Compound; Space group; Method; Computed E_g [eV]; measured
beta-GaSe; P63/mmc; HSE06@PBE; 1.6; band gap 2.01 eV (295 K, photoluminescence peak)